HSEsol predicts that C₄MoNbTa₂ (P4/mmm) has an average DOS within approximately ±0.2 eV of the Fermi level of 0.303 states/eV per atom.
hybrid DFT (HSE06) predicts that Pt₈W (I4/mmm) has an average DOS within approximately ±0.2 eV of the Fermi level of 0.646 states/eV per atom.
DFT (PBEsol) gives C₂NbTi (Pmmn) (same cell size and shape as ZrTiC₂) an average DOS within approximately ±0.2 eV of the Fermi level of 0.344 states/eV per atom.
DFT (r2SCAN) gives Ag₂BaGaMg (Imm2) an average DOS within approximately ±0.2 eV of the Fermi level of 0.555 states/eV per atom.
DFT (r2SCAN) gives InMo₃ (Pm3̄n) an average DOS within approximately ±0.2 eV of the Fermi level of 0.509 states/eV per atom.
DFT (LDA) gives AlB₂Sb₃ (P3m1) an average DOS within approximately ±0.2 eV of the Fermi level of 0.153 states/eV per atom.
DFT (r2SCAN) predicts that Hf2TiN2 (R-3m) (+2.25% shear strain between [0001] and [1-100]) (remark: doubtful: the average over energy may be far from the value at the Fermi level itself, and can even change the other way) has an average DOS within approximately ±0.2 eV of the Fermi level of 0.406 states/eV per atom.
hybrid DFT (HSE06) predicts that IrNi₃Sc₂ (R3̄m) has an average DOS within approximately ±0.2 eV of the Fermi level of 0.572 states/eV per atom.
DFT (LDA) predicts that Ta4Cr (R-3m) has an average DOS within approximately ±0.2 eV of the Fermi level of 1.158 states/eV per atom.
r²SCAN+rVV10 gives L12 PtNi3 (Pm-3m) (+0.5% biaxial strain in the (001) plane) an average DOS within approximately ±0.2 eV of the Fermi level of 1.219 states/eV per atom, an average band velocity magnitude at E_F of 3.007 10⁵ m/s, a spin polarization around the Fermi energy of -74.54 %, a largest on-site spin moment of 0.879 μB, a total energy per atom referenced to zero strain of 0.605 meV/atom and an average in-plane normal stress (+ tensile, − compressive) of 1.545 GPa.
DFT (LDA) gives iron palladium (I4₁/amd) (-0.5% biaxial strain parallel to (001)) an average DOS within approximately ±0.2 eV of the Fermi level of 1.026 states/eV per atom, an average band velocity magnitude at E_F of 2.882 10⁵ m/s, a spin polarization around the Fermi energy of -71.81 %, a largest on-site spin moment of 2.725 μB, a total energy per atom referenced to zero strain of 0.491 meV/atom and an average in-plane normal stress (+ tensile, − compressive) of -1.304 GPa. When unstrained FePd (P4/mmm) is measured, the ordered moment is 3.01 μB (powder, for Fe, neutron diffraction at room temperature).
rev-vdW-DF2 predicts that ordered NbGe₀.₅Sn₀.₅ (R3̄m) (same cell size and shape as Pb₂GeSn) has an average DOS within approximately ±0.2 eV of the Fermi level of 1.097 states/eV per atom.
optPBE-vdW predicts that BCaNi₃ (P4mm) (same cell size and shape as CaPt₃B) (remark: doubtful: a control may not isolate what it is meant to, or may not be quite as described) has an average DOS within approximately ±0.2 eV of the Fermi level of 0.633 states/eV per atom.
DFT (r2SCAN) predicts that Ag₄InSr (F4̄3m) has an average DOS within approximately ±0.2 eV of the Fermi level of 0.417 states/eV per atom, a ħω_p (directional average) of 5.091 eV and an orientation-averaged ρλ product of 13.57 10⁻¹⁶ Ω m².
r²SCAN+SOC gives Au₃BGa₂ (Pmm2) an average DOS within approximately ±0.2 eV of the Fermi level of 0.279 states/eV per atom.
r²SCAN+D3(BJ)+SOC gives ordered Hf₀.₅Ti₀.₅Se₂ (P2/m) an average DOS within approximately ±0.2 eV of the Fermi level of 0.126 states/eV per atom.
hybrid DFT (HSE06) predicts that CuRu₃V₂ (P4/mmm) has an average DOS within approximately ±0.2 eV of the Fermi level of 0.261 states/eV per atom, an arithmetic mean of the Voigt and Reuss shear moduli of 124.9 GPa, a polycrystalline Young's modulus (Hill) of 322.6 GPa, a single-crystal elastic constant C11 of 452.1 GPa, a single-crystal elastic constant C12 of 206.8 GPa and a single-crystal elastic constant C13 of 166.9 GPa.
DFT (r2SCAN) predicts that Au₅Lu (F4̄3m) has an average DOS within approximately ±0.2 eV of the Fermi level of 0.517 states/eV per atom, an arithmetic mean of the Voigt and Reuss shear moduli of 25.25 GPa, a polycrystalline Young's modulus (Hill) of 71.35 GPa, a single-crystal elastic constant C11 of 164.1 GPa, a single-crystal elastic constant C12 of 123.0 GPa and a single-crystal elastic constant C44 of 28.99 GPa.
optB88-vdW gives Hf3TiC2Ge2 (P3m1) (remark: doubtful) an average DOS within approximately ±0.2 eV of the Fermi level of 0.379 states/eV per atom.
r²SCAN+SOC predicts that Al₃Ru (Cmcm) (same cell size and shape as NiAl₃) has an average DOS within approximately ±0.2 eV of the Fermi level of 0.349 states/eV per atom.
r²SCAN+D3(BJ)-ATM gives Cu₃Ru (I4/mmm) an average DOS within approximately ±0.2 eV of the Fermi level of 1.119 states/eV per atom and an average band velocity magnitude at E_F of 1.700 10⁵ m/s.
BEEF-vdW predicts that Al₂IrPt (Cmme) (same cell size and shape as IrCuAl₂) has an average DOS within approximately ±0.2 eV of the Fermi level of 0.437 states/eV per atom.
LAK gives AuSn (P6̄m2) an average DOS within approximately ±0.2 eV of the Fermi level of 0.432 states/eV per atom and an average band velocity magnitude at E_F of 10.82 10⁵ m/s.
rMGGAC predicts that AuMgSe₄Zn₂ (I4̄2m) (+2.4% biaxial strain parallel to (001)) has an average DOS within approximately ±0.2 eV of the Fermi level of 0.715 states/eV per atom.
DFT (PBEsol) gives Co₃Fe₂Mn (P4/mmm) (+2.4% biaxial strain parallel to (110)) an average DOS within approximately ±0.2 eV of the Fermi level of 0.473 states/eV per atom, a spin polarization around the Fermi energy of 27.45 %, a largest on-site spin moment of 3.096 μB, a total energy per atom referenced to zero strain of 15.42 meV/atom and an average in-plane normal stress (+ tensile, − compressive) of 8.880 GPa.
DFT (LDA) gives Sc2GaP (Cmcm) (+1% biaxial strain in the (001) plane) an average DOS within approximately ±0.2 eV of the Fermi level of 0.537 states/eV per atom, a total energy per atom referenced to zero strain of 2.115 meV/atom and an average in-plane normal stress (+ tensile, − compressive) of 1.588 GPa.
DFT (PBEsol) gives CuTaTi (P4/nmm) (same cell size and shape as TiWCu) an average DOS within approximately ±0.2 eV of the Fermi level of 0.862 states/eV per atom, a ħω_p (directional average) of 5.519 eV, an intraband plasma frequency ω_p (E ∥ ab) of 6.264 eV, a c-axis unscreened plasma energy of 3.594 eV, an orientation-averaged ρλ product of 7.276 10⁻¹⁶ Ω m² and an ab-plane ρ × λ of 5.608 10⁻¹⁶ Ω m².
hybrid DFT (HSE06) gives Nb₆W (C2/m) an average DOS within approximately ±0.2 eV of the Fermi level of 1.043 states/eV per atom.
hybrid DFT (HSE06) gives AuO₂Pd (P6₃/mmc) an average DOS within approximately ±0.2 eV of the Fermi level of 0.454 states/eV per atom.
DFT (LDA) predicts that In₃Rh₂ (P3̄m1) has an average DOS within approximately ±0.2 eV of the Fermi level of 0.653 states/eV per atom.
r²SCAN+D3(BJ)-ATM predicts that Pd₅Rh (P4/mmm) (-1% biaxial strain parallel to (100)) has an average DOS within approximately ±0.2 eV of the Fermi level of 1.880 states/eV per atom, a total energy per atom referenced to zero strain of 2.593 meV/atom and an average in-plane normal stress (+ tensile, − compressive) of -2.821 GPa.
TPSS predicts that C₃HfNbTa (P3m1) has an average DOS within approximately ±0.2 eV of the Fermi level of 0.285 states/eV per atom.